First-principles data

| formula | symmetry | method | remark | result | experiment |
|---|---|---|---|---|---|
| ordered GaSb0.75As0.25 | I-42m, #121 | r²SCAN+rVV10 | - | lattice thermal conductivity along a at 300 K by the Boltzmann equation in r2SCAN 22.94 W/(m K); lattice thermal conductivity along b at 300 K by the Boltzmann equation in r2SCAN 22.94 W/(m K); lattice thermal conductivity along c at 300 K by the Boltzmann equation in r2SCAN 19.94 W/(m K); free path beyond which half of the heat is carried at 300 K by the Boltzmann equation in r2SCAN 255.9 nm; mean lattice thermal conductivity with one isotope of each element at 300 K by the Boltzmann equation in r2SCAN 22.28 W/(m K); share of the heat-carrying phonons' scattering that is by four-phonon collisions at 300 K by the Boltzmann equation in r2SCAN 12.0 % | GaSb0.75As0.25 (alloy, F-43m): thermal conductivity = 0.058 W/(cm K), or 5.8 W/(m K) (ceramic, 300 K, total, hot pressed) |
| GeSiS3 | P21/c, #14 | r²SCAN+rVV10 | - | lattice thermal conductivity along a at 300 K by the Boltzmann equation in r2SCAN 1.21 W/(m K); lattice thermal conductivity along b at 300 K by the Boltzmann equation in r2SCAN 1.10 W/(m K); lattice thermal conductivity along c at 300 K by the Boltzmann equation in r2SCAN 3.44 W/(m K); free path beyond which half of the heat is carried at 300 K by the Boltzmann equation in r2SCAN 34.8 nm; mean lattice thermal conductivity with one isotope of each element at 300 K by the Boltzmann equation in r2SCAN 1.87 W/(m K); share of the heat-carrying phonons' scattering that is by four-phonon collisions at 300 K by the Boltzmann equation in r2SCAN 11.3 % | - |
| 2H-tungsten(IV) sulfide | - | r²SCAN+rVV10 | - | lattice thermal conductivity along a at 300 K by the Boltzmann equation in r2SCAN 201.21 W/(m K); lattice thermal conductivity along b at 300 K by the Boltzmann equation in r2SCAN 201.21 W/(m K); lattice thermal conductivity along c at 300 K by the Boltzmann equation in r2SCAN 3.88 W/(m K); free path beyond which half of the heat is carried at 300 K by the Boltzmann equation in r2SCAN 370.3 nm; mean lattice thermal conductivity with one isotope of each element at 300 K by the Boltzmann equation in r2SCAN 185.19 W/(m K); share of the heat-carrying phonons' scattering that is by four-phonon collisions at 300 K by the Boltzmann equation in r2SCAN 5.0 % | thermal conductivity = 124 W/(m K) (in the basal plane, 295 K), thermal conductivity = 2.9 W/(m K) (along c, 295 K, frequency-domain thermoreflectance) |
| Co4Sn6Te3S3 | R3, #146 | DFT (r2SCAN) | - | lattice thermal conductivity along a at 300 K by the Boltzmann equation in r2SCAN 2.29 W/(m K); lattice thermal conductivity along b at 300 K by the Boltzmann equation in r2SCAN 2.29 W/(m K); lattice thermal conductivity along c at 300 K by the Boltzmann equation in r2SCAN 2.87 W/(m K); free path beyond which half of the heat is carried at 300 K by the Boltzmann equation in r2SCAN 108.9 nm; mean lattice thermal conductivity with one isotope of each element at 300 K by the Boltzmann equation in r2SCAN 2.51 W/(m K); share of the heat-carrying phonons' scattering that is by four-phonon collisions at 300 K by the Boltzmann equation in r2SCAN 9.9 % | - |
| ordered Ga0.5Al1.5O3 | P-1, #2 | DFT (r2SCAN) | - | lattice thermal conductivity along a at 300 K by the Boltzmann equation in r2SCAN 19.82 W/(m K); lattice thermal conductivity along b at 300 K by the Boltzmann equation in r2SCAN 24.45 W/(m K); lattice thermal conductivity along c at 300 K by the Boltzmann equation in r2SCAN 22.56 W/(m K); free path beyond which half of the heat is carried at 300 K by the Boltzmann equation in r2SCAN 94.6 nm; mean lattice thermal conductivity with one isotope of each element at 300 K by the Boltzmann equation in r2SCAN 22.48 W/(m K); share of the heat-carrying phonons' scattering that is by four-phonon collisions at 300 K by the Boltzmann equation in r2SCAN 2.6 % | - |
| FeAlN2 | Pna21, #33 | DFT (r2SCAN) | without scattering by spins | lattice thermal conductivity along a at 300 K by the Boltzmann equation in r2SCAN 99.32 W/(m K); lattice thermal conductivity along b at 300 K by the Boltzmann equation in r2SCAN 93.55 W/(m K); lattice thermal conductivity along c at 300 K by the Boltzmann equation in r2SCAN 98.02 W/(m K); mean lattice thermal conductivity with one isotope of each element at 300 K by the Boltzmann equation in r2SCAN 98.57 W/(m K); lattice thermal conductivity in its best direction at 300 K by the Boltzmann equation in r2SCAN 99.32 W/(m K) | - |
| triclinic dimagnesium diborate | - | DFT (r2SCAN) | - | lattice thermal conductivity along a at 300 K by the Boltzmann equation in r2SCAN 12.17 W/(m K); lattice thermal conductivity along b at 300 K by the Boltzmann equation in r2SCAN 10.81 W/(m K); lattice thermal conductivity along c at 300 K by the Boltzmann equation in r2SCAN 10.35 W/(m K); free path beyond which half of the heat is carried at 300 K by the Boltzmann equation in r2SCAN 34.1 nm; mean lattice thermal conductivity with one isotope of each element at 300 K by the Boltzmann equation in r2SCAN 11.40 W/(m K); share of the heat-carrying phonons' scattering that is by four-phonon collisions at 300 K by the Boltzmann equation in r2SCAN 8.1 % | - |
| BaCaFeN2 | C2/m | DFT (r2SCAN) | without scattering by spins | lattice thermal conductivity along a at 300 K by the Boltzmann equation in r2SCAN 7.49 W/(m K); lattice thermal conductivity along b at 300 K by the Boltzmann equation in r2SCAN 6.32 W/(m K); lattice thermal conductivity along c at 300 K by the Boltzmann equation in r2SCAN 5.67 W/(m K); mean lattice thermal conductivity with one isotope of each element at 300 K by the Boltzmann equation in r2SCAN 6.24 W/(m K); lattice thermal conductivity in its best direction at 300 K by the Boltzmann equation in r2SCAN 7.52 W/(m K) | - |
| KMgAlAs2 | Cccm | DFT (r2SCAN) | - | lattice thermal conductivity along a at 300 K by the Boltzmann equation in r2SCAN 0.76 W/(m K); lattice thermal conductivity along b at 300 K by the Boltzmann equation in r2SCAN 3.08 W/(m K); lattice thermal conductivity along c at 300 K by the Boltzmann equation in r2SCAN 3.88 W/(m K); free path beyond which half of the heat is carried at 300 K by the Boltzmann equation in r2SCAN 6.3 nm; mean lattice thermal conductivity with one isotope of each element at 300 K by the Boltzmann equation in r2SCAN 2.67 W/(m K); share of the heat-carrying phonons' scattering that is by four-phonon collisions at 300 K by the Boltzmann equation in r2SCAN 17.2 % | - |
| MgGa2SiAs4 | I-42m, #121 | DFT (r2SCAN) | - | lattice thermal conductivity along a at 300 K by the Boltzmann equation in r2SCAN 21.45 W/(m K); lattice thermal conductivity along b at 300 K by the Boltzmann equation in r2SCAN 21.45 W/(m K); lattice thermal conductivity along c at 300 K by the Boltzmann equation in r2SCAN 20.71 W/(m K); free path beyond which half of the heat is carried at 300 K by the Boltzmann equation in r2SCAN 230.5 nm; mean lattice thermal conductivity with one isotope of each element at 300 K by the Boltzmann equation in r2SCAN 21.46 W/(m K); share of the heat-carrying phonons' scattering that is by four-phonon collisions at 300 K by the Boltzmann equation in r2SCAN 9.0 % | - |
| Sc6IrO12 | R-3 | DFT (r2SCAN) | without scattering by spins | lattice thermal conductivity along a at 300 K by the Boltzmann equation in r2SCAN 5.92 W/(m K); lattice thermal conductivity along b at 300 K by the Boltzmann equation in r2SCAN 5.92 W/(m K); lattice thermal conductivity along c at 300 K by the Boltzmann equation in r2SCAN 7.72 W/(m K); mean lattice thermal conductivity with one isotope of each element at 300 K by the Boltzmann equation in r2SCAN 6.52 W/(m K); lattice thermal conductivity in its best direction at 300 K by the Boltzmann equation in r2SCAN 7.72 W/(m K) | - |
| Cs2PbGe | R3 | DFT (r2SCAN) | - | lattice thermal conductivity along a at 300 K by the Boltzmann equation in r2SCAN 0.17 W/(m K); lattice thermal conductivity along b at 300 K by the Boltzmann equation in r2SCAN 0.17 W/(m K); lattice thermal conductivity along c at 300 K by the Boltzmann equation in r2SCAN 0.17 W/(m K); free path beyond which half of the heat is carried at 300 K by the Boltzmann equation in r2SCAN 22.1 nm; mean lattice thermal conductivity with one isotope of each element at 300 K by the Boltzmann equation in r2SCAN 0.17 W/(m K); share of the heat-carrying phonons' scattering that is by four-phonon collisions at 300 K by the Boltzmann equation in r2SCAN 12.0 % | - |
| K2AuAl3Te6 | C2/c | DFT (r2SCAN) | - | lattice thermal conductivity along a at 300 K by the Boltzmann equation in r2SCAN 0.42 W/(m K); lattice thermal conductivity along b at 300 K by the Boltzmann equation in r2SCAN 0.47 W/(m K); lattice thermal conductivity along c at 300 K by the Boltzmann equation in r2SCAN 0.24 W/(m K); free path beyond which half of the heat is carried at 300 K by the Boltzmann equation in r2SCAN 20.7 nm; mean lattice thermal conductivity with one isotope of each element at 300 K by the Boltzmann equation in r2SCAN 0.38 W/(m K); share of the heat-carrying phonons' scattering that is by four-phonon collisions at 300 K by the Boltzmann equation in r2SCAN 18.7 % | - |
| Cd3Te2S | P3m1 | r²SCAN+rVV10 | - | lattice thermal conductivity along a at 300 K by the Boltzmann equation in r2SCAN 3.25 W/(m K); lattice thermal conductivity along b at 300 K by the Boltzmann equation in r2SCAN 3.25 W/(m K); lattice thermal conductivity along c at 300 K by the Boltzmann equation in r2SCAN 2.89 W/(m K); free path beyond which half of the heat is carried at 300 K by the Boltzmann equation in r2SCAN 77.1 nm; mean lattice thermal conductivity with one isotope of each element at 300 K by the Boltzmann equation in r2SCAN 3.16 W/(m K); share of the heat-carrying phonons' scattering that is by four-phonon collisions at 300 K by the Boltzmann equation in r2SCAN 32.3 % | - |
| PbPtSe3 | R-3, #148 | r²SCAN+rVV10 | - | lattice thermal conductivity along a at 300 K by the Boltzmann equation in r2SCAN 2.71 W/(m K); lattice thermal conductivity along b at 300 K by the Boltzmann equation in r2SCAN 2.71 W/(m K); lattice thermal conductivity along c at 300 K by the Boltzmann equation in r2SCAN 1.21 W/(m K); free path beyond which half of the heat is carried at 300 K by the Boltzmann equation in r2SCAN 42.5 nm; mean lattice thermal conductivity with one isotope of each element at 300 K by the Boltzmann equation in r2SCAN 2.23 W/(m K); share of the heat-carrying phonons' scattering that is by four-phonon collisions at 300 K by the Boltzmann equation in r2SCAN 7.0 % | - |
| SrNb2O4 | Pbcm, #57 | DFT (r2SCAN) | - | lattice thermal conductivity along a at 300 K by the Boltzmann equation in r2SCAN 28.88 W/(m K); lattice thermal conductivity along b at 300 K by the Boltzmann equation in r2SCAN 8.75 W/(m K); lattice thermal conductivity along c at 300 K by the Boltzmann equation in r2SCAN 25.36 W/(m K); free path beyond which half of the heat is carried at 300 K by the Boltzmann equation in r2SCAN 35.0 nm; mean lattice thermal conductivity with one isotope of each element at 300 K by the Boltzmann equation in r2SCAN 21.36 W/(m K); share of the heat-carrying phonons' scattering that is by four-phonon collisions at 300 K by the Boltzmann equation in r2SCAN 3.0 % | - |
| NbSeBr3 | P2/c, #13 | r²SCAN+rVV10 | - | lattice thermal conductivity along a at 300 K by the Boltzmann equation in r2SCAN 0.78 W/(m K); lattice thermal conductivity along b at 300 K by the Boltzmann equation in r2SCAN 0.41 W/(m K); lattice thermal conductivity along c at 300 K by the Boltzmann equation in r2SCAN 1.64 W/(m K); free path beyond which half of the heat is carried at 300 K by the Boltzmann equation in r2SCAN 19.9 nm; mean lattice thermal conductivity with one isotope of each element at 300 K by the Boltzmann equation in r2SCAN 0.93 W/(m K); share of the heat-carrying phonons' scattering that is by four-phonon collisions at 300 K by the Boltzmann equation in r2SCAN 10.0 % | - |
| HgInAlSe4 | I-4, #82 | r²SCAN+rVV10 | - | lattice thermal conductivity along a at 300 K by the Boltzmann equation in r2SCAN 1.77 W/(m K); lattice thermal conductivity along b at 300 K by the Boltzmann equation in r2SCAN 1.77 W/(m K); lattice thermal conductivity along c at 300 K by the Boltzmann equation in r2SCAN 1.70 W/(m K); free path beyond which half of the heat is carried at 300 K by the Boltzmann equation in r2SCAN 69.7 nm; mean lattice thermal conductivity with one isotope of each element at 300 K by the Boltzmann equation in r2SCAN 1.76 W/(m K); share of the heat-carrying phonons' scattering that is by four-phonon collisions at 300 K by the Boltzmann equation in r2SCAN 17.1 % | - |
| Ag2In2Te3Se | C2, #5 | r²SCAN+rVV10 | - | lattice thermal conductivity along a at 300 K by the Boltzmann equation in r2SCAN 1.16 W/(m K); lattice thermal conductivity along b at 300 K by the Boltzmann equation in r2SCAN 1.07 W/(m K); lattice thermal conductivity along c at 300 K by the Boltzmann equation in r2SCAN 1.11 W/(m K); free path beyond which half of the heat is carried at 300 K by the Boltzmann equation in r2SCAN 51.2 nm; mean lattice thermal conductivity with one isotope of each element at 300 K by the Boltzmann equation in r2SCAN 1.11 W/(m K); share of the heat-carrying phonons' scattering that is by four-phonon collisions at 300 K by the Boltzmann equation in r2SCAN 29.2 % | - |
| zinc tin nitride | P3m1, #156 | DFT (r2SCAN) | - | lattice thermal conductivity along a at 300 K by the Boltzmann equation in r2SCAN 7.36 W/(m K); lattice thermal conductivity along b at 300 K by the Boltzmann equation in r2SCAN 7.36 W/(m K); lattice thermal conductivity along c at 300 K by the Boltzmann equation in r2SCAN 8.15 W/(m K); free path beyond which half of the heat is carried at 300 K by the Boltzmann equation in r2SCAN 36.2 nm; mean lattice thermal conductivity with one isotope of each element at 300 K by the Boltzmann equation in r2SCAN 7.74 W/(m K); share of the heat-carrying phonons' scattering that is by four-phonon collisions at 300 K by the Boltzmann equation in r2SCAN 10.9 % | - |
| Sn3Te2Se | Cm, #8 | r²SCAN+rVV10 | - | lattice thermal conductivity along a at 300 K by the Boltzmann equation in r2SCAN 1.17 W/(m K); lattice thermal conductivity along b at 300 K by the Boltzmann equation in r2SCAN 1.39 W/(m K); lattice thermal conductivity along c at 300 K by the Boltzmann equation in r2SCAN 1.28 W/(m K); free path beyond which half of the heat is carried at 300 K by the Boltzmann equation in r2SCAN 4.9 nm; mean lattice thermal conductivity with one isotope of each element at 300 K by the Boltzmann equation in r2SCAN 1.29 W/(m K); share of the heat-carrying phonons' scattering that is by four-phonon collisions at 300 K by the Boltzmann equation in r2SCAN 18.3 % | - |
| Be2PtS3 | P-4m2, #115 | DFT (r2SCAN) | - | lattice thermal conductivity along a at 300 K by the Boltzmann equation in r2SCAN 60.24 W/(m K); lattice thermal conductivity along b at 300 K by the Boltzmann equation in r2SCAN 60.24 W/(m K); lattice thermal conductivity along c at 300 K by the Boltzmann equation in r2SCAN 8.59 W/(m K); free path beyond which half of the heat is carried at 300 K by the Boltzmann equation in r2SCAN 87.4 nm; mean lattice thermal conductivity with one isotope of each element at 300 K by the Boltzmann equation in r2SCAN 45.64 W/(m K); share of the heat-carrying phonons' scattering that is by four-phonon collisions at 300 K by the Boltzmann equation in r2SCAN 5.2 % | - |
| monoclinic HfO2 | P21/c | DFT (r2SCAN) | - | lattice thermal conductivity along a at 300 K by the Boltzmann equation in r2SCAN 12.27 W/(m K); lattice thermal conductivity along b at 300 K by the Boltzmann equation in r2SCAN 13.83 W/(m K); lattice thermal conductivity along c at 300 K by the Boltzmann equation in r2SCAN 10.59 W/(m K); free path beyond which half of the heat is carried at 300 K by the Boltzmann equation in r2SCAN 38.3 nm; mean lattice thermal conductivity with one isotope of each element at 300 K by the Boltzmann equation in r2SCAN 12.38 W/(m K); share of the heat-carrying phonons' scattering that is by four-phonon collisions at 300 K by the Boltzmann equation in r2SCAN 3.5 % | thermal conductivity = 1.14 W/(m K) (monoclinic), thermal conductivity = 1.67 W/(m K) (monoclinic, 311 K) |
| monoclinic gallium monotelluride | C2/m, #12 | r²SCAN+rVV10 | - | lattice thermal conductivity along a at 300 K by the Boltzmann equation in r2SCAN 2.22 W/(m K); lattice thermal conductivity along b at 300 K by the Boltzmann equation in r2SCAN 10.20 W/(m K); lattice thermal conductivity along c at 300 K by the Boltzmann equation in r2SCAN 2.76 W/(m K); free path beyond which half of the heat is carried at 300 K by the Boltzmann equation in r2SCAN 66.0 nm; mean lattice thermal conductivity with one isotope of each element at 300 K by the Boltzmann equation in r2SCAN 5.49 W/(m K); share of the heat-carrying phonons' scattering that is by four-phonon collisions at 300 K by the Boltzmann equation in r2SCAN 8.5 % | thermal conductivity = 8 W/(m K) (single crystal, 300 K, laser flash) |